[GGA-PBE] intermetallic Ni2MnGa(100) surface [I4/mmm], film 7.6 angstroms in thickness: workfunction = 4.42 eV
[DFT-LDA] chromium aluminum boride CrAlB3 [Cm], (010) facet, film 8.8 angstroms in thickness (remark: doubtful): workfunction = 4.46 eV
[WC] B2 AgSc [Pm-3m], (110) surface, 12.0 Å film: workfunction = 3.13 eV
[GGA-PBEsol] PtCu2 [P-3m1], (11-20) surface, 4.0 Å film: workfunction = 4.99 eV
[GGA-PBEsol] NiPt [P-6m2], (11-20) surface, 5.4 Å film: workfunction = 5.16 eV
[GGA-PBE] tantalum tungsten silicide Ta2WSi6 [C222], (001) facet, film 19.6 angstroms in thickness: workfunction = 4.03 eV
[DFT-LDA] zinc blende NbN(110) surface [F-43m], film 16.8 angstroms in thickness: workfunction = 4.50 eV [observed: NbN (phase not stated): work function 3.92 eV]
[GGA-PBE] CaNiGeH(100) surface [P4/nmm], film 3.9 angstroms in thickness: workfunction = 3.79 eV
[GGA-PBEsol] tetragonal BaFe2As2(100) surface [I4/mmm], film 5.9 angstroms in thickness (remark: doubtful): workfunction = 3.25 eV [observed: BaFe2As2 (122-type iron arsenide, I4/mmm): work function 1.8 eV ((001) face, photoemission spectroscopy)]
[GGA-PBEsol] cobalt nickel silicide CoNiSi4, thin film exposing the (11-20) face, ≈9-Å-thick layer, film plane {110} in the underlying cubic frame, outermost Co exchanged for Ir: workfunction = 5.02 eV
[GGA-PBE] intermetallic Au3CuSn4(100) surface [C2/m], film 5.5 angstroms in thickness: workfunction = 4.53 eV
[GGA-PBEsol] intermetallic Ta2NbWMo2(010) surface [Cmm2], film 9.2 angstroms in thickness: workfunction = 4.72 eV
[GGA-PBEsol] intermetallic Mg2PtAg(110) surface [P4/mmm], film 4.4 angstroms in thickness: workfunction = 3.76 eV
[r²SCAN+rVV10] Cu3Au-type MnPt3(111) surface, film 6.7 angstroms in thickness: workfunction = 5.26 eV
[DFT-LDA] intermetallic CoAgAl2(110) surface [P4/mmm], film 8.2 angstroms in thickness: workfunction = 4.89 eV
[DFT-LDA] SiTe2, 2D form: workfunction = 4.96 eV
[r²SCAN+rVV10] ytterbium silicide YbSi [Cmcm], (001) facet, film 9.6 angstroms in thickness: workfunction = 3.58 eV
[GGA-PBEsol] GeBiSbSe4, Mg at the Sb position (Mg_Sb) in a sheet, 1/4 substitution (remark: doubtful): workfunction = 5.45 eV
[GGA-PBE] tantalum rhenium silicide TaReSi4 [C2/m], (100) facet, film 7.9 angstroms in thickness: workfunction = 4.91 eV
[GGA-PBEsol] intermetallic CaMg2, thin film exposing the (10-10) face, ≈11 Å thick, Ca → Y substitution at the outermost Ca sites: workfunction = 3.40 eV
[GGA-PBE] strontium gold arsenide SrAu2As2 [P4/nmm], (100) facet, film 4.5 angstroms in thickness: workfunction = 3.89 eV
[LDA+SOC] actinium hydride AcH2 [Fm-3m], (111) facet, film 10.1 angstroms in thickness: workfunction = 2.70 eV
[PBE+D3(BJ)] 3R-NbS2, 2D form, N = 3 layers: workfunction = 6.12 eV
[GGA-PBE] intermetallic IrRh5, thin film exposing the (100) face, ≈13-Å-thick layer, film plane {111} in the underlying cubic frame, outermost Rh exchanged for Co: workfunction = 4.72 eV